Lattice constant c: calculated and measured

Tl3AsSe3 (R3m). Calculations give 7.119 Å with vdW-DF3-opt2, 7.133 Å with r2SCAN+D3, 7.235 Å with PBE0, 7.055 Å with PBEsol, 7.117 Å with MS2, 7.259 Å with HSE06, 7.117 Å with AM05 and 7.191 Å with r²SCAN. Experiment gives 7.094 Å (single crystal, single-crystal X-ray diffraction) and 7.08 Å.

Sc2Ir5B2Si (P4/mbm). Calculations give 3.106 Å with r²SCAN. Experiment gives 3.069 Å (diffraction).

MnHfF6 (R-3). Calculations give 14.15 Å with PBEsol and 14.22 Å with r²SCAN. In the lab it is 14.11 Å (LiSbF6 type, low-temperature form, at or below 185 K).

BaMg2P2 (P-3m1). Calculations give 7.619 Å with PBE, 7.501 Å with PBEsol and 7.601 Å with r²SCAN. Experiment gives 7.58 Å (powder, Guinier X-ray diffraction).

Li3BN2 (P42/mnm). Calculations give 5.142 Å with PBEsol and 5.147 Å with r²SCAN. Measurements give 5.259 Å (diffraction).

ScPtIn (P-62m). Calculations give 3.537 Å with r²SCAN. Experiment gives 3.483 Å (single crystal, single-crystal X-ray diffraction).

Ge3Bi2Te6 (R3m). Calculations give 64.69 Å with r2SCAN+rVV10 and 63.89 Å with rev-vdW-DF2. In the lab it is 62.634 Å (powder X-ray diffraction).

tetragonal ThAs2. Calculations give 8.624 Å with r²SCAN. In the lab it is 8.57 Å (Fe2As type) and 8.575 Å (Cu2Sb type).